* (100) trirutile-type nickel(II) antimonate surface, 9.3 Å film: HISS calculated VBM–CBM gap 3.46 eV [expt.: NiSb2O6 (tetragonal trirutile, P42/mnm): band gap = 3.2 eV (powder, nanostructure, UV-vis absorption)]
* Ti4VGa3 (I4/mcm), (100) surface, 10.0 Å film: r2SCAN (remark: doubtful) calculated VBM–CBM gap 0.00 eV
* Mn₂ZrGe₂, slab model of the (100) surface, about 8 Å thick (on the ordered crystal's own axes): AM05 calculated VBM–CBM gap 0.00 eV
* (110) Mg₅Pd₄In₄ surface (I4/m, No. 87), 8.6 Å film: HISS calculated VBM–CBM gap 0.00 eV
* (112̄0) Ba₂AuP surface (R3m, No. 160), 4.6 Å film: PBEsol calculated VBM–CBM gap 1.12 eV
* V2Se3SH2 (Pm): vdW-DF2 calculated VBM–CBM gap 0.91 eV
* BaCd (Pmma, No. 51): LDA calculated VBM–CBM gap 0.00 eV
* (010) La₅IrGa₂ surface (Pbam, No. 55), 6.0 Å film: HSE06 calculated VBM–CBM gap 0.00 eV
* Ba₂V₂O₇ (barium divanadate) (C2/m, No. 12), (110) surface plane, 6.2 Å film: r2SCAN+rVV10 calculated VBM–CBM gap 3.65 eV [expt.: bulk Ba2V2O7 (P-1): band gap = 3.09 eV (powder, UV-visible absorption edge)]
* SrNa₂Se₂ (P3̄m1, No. 164): DD-r2SCANH calculated VBM–CBM gap 4.21 eV
* ZnVO3 (P-1), (001) surface, 5.0 Å film: HSE06 calculated VBM–CBM gap 3.15 eV
* Pt₃Ti₂NiAl₉ (R3, No. 146): PBEsol calculated VBM–CBM gap 0.00 eV